| Formula | Symmetry | Case | measured | Theory | Remark | Result |
|---|---|---|---|---|---|---|
| AlB<sub>3</sub>P<sub>2</sub>As<sub>2</sub>(11-20) surface | R3m | film 8.5 angstroms in thickness | - | PBE+D3(BJ) | doubtful: it includes the strain energy of another functional's geometry | surface formation energy 1.4 J/m² |
| dibarium nitride(11-20) surface | R-3m | film 9.9 angstroms in thickness | - | DFT-r2SCAN | - | work function φ 2.1 eV |
| Zr<sub>5</sub>Al<sub>2</sub>C<sub>3</sub> (zirconium aluminum carbide) | C2/m | zirconium-site titanium (site 3 of 3), 1 of 15 replaced | - | DFT-PBE | doubtful: it includes the strain energy of another functional's geometry | substitution energy E<sub>sub</sub> 0.2 eV |
| Ti<sub>2</sub>GeO<sub>6</sub> | C2 | - | - | MACE-MPA-0 (machine-learned potential) | - | B<sub>0</sub> 19 GPa |
| zinc-blende InP | F-43m | (110) surface, 6.3 Å film | surface energy 0.86 J/m² ((110) face, fracture surface energy) | DFT-PBE | - | surface formation energy 0.6 J/m² |
| α-stannous oxide | - | - | - | optB88-vdW | - | average DOS within approximately ±0.4 eV of the Fermi level 0.036 states/eV per atom |
| HfZrC<sub>2</sub> (hafnium zirconium carbide) | R-3m | (11-20) facet, film 5.0 angstroms in thickness | - | DFT-PBE | - | work function φ 3.6 eV |
| hexagonal Pd<sub>2</sub>Ge | P-62m | - | - | DFT-PBE | - | average DOS within approximately ±0.4 eV of the Fermi level 0.222 states/eV per atom |
| tungsten telluride | Pmn2<sub>1</sub> | ultrathin sheet, thickness 1 layer | WTe2 (Pmn21): work function 4.9 eV ((001) face, laser ARPES) | r2SCAN+rVV10 | doubtful | work function φ 4.5 eV |
| SnGe<sub>3</sub>C<sub>4</sub> | Pm | - | - | rev-vdW-DF2 | - | theoretical bandgap energy 0.0 eV |
| rhombohedral antimony | R-3m | neutral carbon interstitial defect, 32-atom supercell | - | DFT-PBE | - | maximum host-atom displacement 0.677 Å |
| Zn3SO2 | Cmc21 | (110) surface, 5.1 Å film | - | AM05 | - | CBM depth below vacuum 3.9 eV |
| SrCaPBr(110) surface | P4/mmm | film 6.1 angstroms in thickness | - | DFT-PBEsol | - | CBM depth below vacuum 2.7 eV |
| Cs<sub>2</sub>PbSnCl<sub>6</sub> (cesium lead tin chloride) | Fm-3m | - | - | DFT-r2SCAN | - | directionally averaged hole effective mass (harmonic mean) 0.158 m_e |
| Co<sub>3</sub>NiSi<sub>8</sub> (cobalt nickel silicide) | I4/mmm | neutral oxygen interstitial defect, supercell size: 24 atoms, reference: pure elements | - | DFT-PBE | doubtful: it includes the strain energy of another functional's geometry | defect formation enthalpy ΔH<sub>f</sub> -0.1 eV |
| Tl2GeCl3I3 | R3m | - | - | DFT-r2SCAN | doubtful: it includes the strain energy of another functional's geometry | ΔH<sub>f</sub> -0.8 eV per atom |
| CrB-type calcium monosilicide | Cmcm | - | - | DFT-r2SCAN | - | average DOS within approximately ±0.2 eV of the Fermi level 0.381 states/eV per atom |
| Nb<sub>2</sub>CTe(100) surface | Imm2 | film 4.8 angstroms in thickness | - | DFT-PBEsol | - | work function φ 4.0 eV |
| Sb₄SeSTe₄ | Pm | freestanding sheet, layer count 2 | - | DFT-HSE06 | doubtful | CBM depth below vacuum 4.3 eV |
| ilmenite nickel(II) titanate(0001) surface | - | film 18.1 angstroms in thickness | - | PET-OMat-S (machine-learned potential) | not the ground state | surface formation energy 1.7 J/m² |
| WC-type NbN | P-6m2 | (11-20) surface, 8.8 Å film | - | DFT (LDA) | - | average DOS within approximately ±0.2 eV of the Fermi level 0.543 states/eV per atom |
| PdTeSe(11-20) surface | P3m1 | film 9.8 angstroms in thickness | - | BLYP | - | average DOS within approximately ±0.2 eV of the Fermi level 0.285 states/eV per atom |
| Zr<sub>3</sub>NbMo<sub>2</sub>N<sub>6</sub> (zirconium niobium molybdenum nitride) | Cm | - | - | DFT (LDA) | doubtful: it includes the strain energy of another functional's geometry | ΔH<sub>f</sub> -1.4 eV per atom |
| SnGe<sub>2</sub>Se<sub>3</sub>(010) surface | Cm | film 8.0 angstroms in thickness | - | DFT (LDA) | doubtful: it includes the strain energy of another functional's geometry | surface formation energy 0.4 J/m² |